Simulation summary

PBE predicts that a 2D form of S1 Se1 Zr1 has a mean in-plane Young's modulus of the sheet of 68.73 N/m.
PBEsol+U predicts that Ni3 O4 Zn1 in R-3m (+2% biaxial strain in the (0001) plane, other dimensions held) has a largest spin moment on one atom of 1.717 μB.
r²SCAN predicts that Al1 Mn1 Ni6 in P4/mmm has a net moment of 0.81 μB per atom. Experiment gives Al1 Mn1 Ni6 (alloy, Pm-3m) a saturation moment per atom of 0.4662 μB (vibrating sample magnetometer down to 4.2 K).
PET-OMAD-S (machine-learned potential) predicts that As1 B4 N2 P1 in P-42m has a shear modulus (Hill average) of 161.3 GPa, a Young's modulus (Hill average) of 385.5 GPa, an elastic constant C11 of 369.3 GPa, an elastic constant C12 of 110.6 GPa, an elastic constant C13 of 131.4 GPa and an elastic constant C33 of 418.6 GPa.
mBJ predicts that Mg1 O3 Zn2 in Imm2 (at 5 GPa) (remark: doubtful) has a hole mass (harmonic mean over directions) of 1.232 m_e.
PBEsol gives tetragonal BFO (on the lattice of BiRuO3) a density of states within about 0.2 eV of the Fermi level of 0.591 states/eV per atom, a spin polarisation near the Fermi level of -56.23 % and a largest spin moment on one atom of 3.007 μB. In experiments on unstrained BiFeO3 (R3c), the ordered moment is 3.75 μB (for Fe).
MACE-MPA-0 (machine-learned potential) gives C1 Ge1 Sn1 Ta1 in P3m1 an energy of formation of 0.62 eV per atom.
PBEsol gives Mg7 O8 Zn1 in P2/m (+2.4% shear strain between [100] and [010]) a mean electron mass of 0.34 electron masses.
WC gives fergusonite LaNbO4 in C2/c a calculated band gap of 3.62 eV. In experiments on LaNbO4 (C2/c), the band gap is 4.35 eV (monoclinic fergusonite, powder, UV-vis diffuse reflectance).
AM05 predicts that Co2 Mn3 Ni7 in P2/m (remark: doubtful: it includes the strain energy of another functional's geometry) has an energy of formation of -0.03 eV per atom.
SevenNet-0+D3(BJ) (machine-learned potential) gives In4GaAl2P7 in R3m (remark: without LO-TO splitting) a top optical phonon of 420 cm⁻¹.
SCAN gives La2RhZn in P4/mmm (remark: doubtful: it includes the strain energy of another functional's geometry) an energy of formation of -0.53 eV per atom.